Q: What does HSE give for orthorhombic HfO₂ (Pbcn) ([001] axis strained uniaxially by -1.5%)?
A: The calculated lowest direct bandgap is 6.455 eV, the E_strain is 2.167 meV/atom and the uniaxial tensile stress (negative in compression) is -3.585 GPa.
Measurements on unstrained HfO2 (monoclinic, P21/c) find a smallest direct gap of 5.61 eV (powder, 300 K, diffuse reflectance).

Task: estimate the optB88-vdW result for monoclinic Pb₂Sn₂MgCdSe₆ (C2).
Answer: calculated lowest direct bandgap 0.584 eV

Q: What does TPSS give for Pb2SeS (P4/mmm) (-1.5% biaxial strain in the (001) plane)?
A: The calculated lowest direct bandgap is 0.187 eV.
Measurements on unstrained PbS0.5Se0.5 (alloy, Fm-3m) find a band gap of 0.33 eV (300 K).

Task: estimate the HSE result for monoclinic NaBiPb₂O₆ (C2/m).
Answer: calculated lowest direct bandgap 1.805 eV and direction-averaged hole mass mh (harmonic mean) 1.801 m_e

Task: estimate the HSE06@PBE result for trigonal Mo₂SSe₃ (P3m1).
Answer: calculated lowest direct bandgap 1.573 eV

Q: What does B3LYP give for C9H5N (P-1)?
A: The calculated lowest direct bandgap is 4.329 eV.

Task: estimate the r²SCAN result for trigonal ScSiIO₆ (P312) (remark: doubtful: two programs disagree under PBEsol).
Answer: calculated lowest direct bandgap 2.025 eV

Task: estimate the HSE12s+SOC result for orthorhombic Al₂B₄N₃As₃ (Amm2).
Answer: calculated lowest direct bandgap 1.399 eV

Task: estimate the HSE06+D3 result for monoclinic C₇H₅ClO₂ (P2₁).
Answer: calculated lowest direct bandgap 3.246 eV

Q: What does r²SCAN+D3(BJ) give for rhombohedral SnS₂ (R3̄m) (at 1 gigapascals)?
A: The calculated lowest direct bandgap is 1.978 eV.
In experiments on SnS2 (CdI2 type, P-3m1) at ambient pressure, the smallest direct gap is 2.88 eV (single crystal, forbidden direct transitions, optical absorption).

Task: estimate the B3LYP result for cubic MgZnSc₄Se₈ (F4̄3m).
Answer: calculated lowest direct bandgap 1.855 eV

Q: What does HSE12 give for trigonal Sn₂TeSe₆ (P3̄1m)?
A: The calculated lowest direct bandgap is 1.782 eV.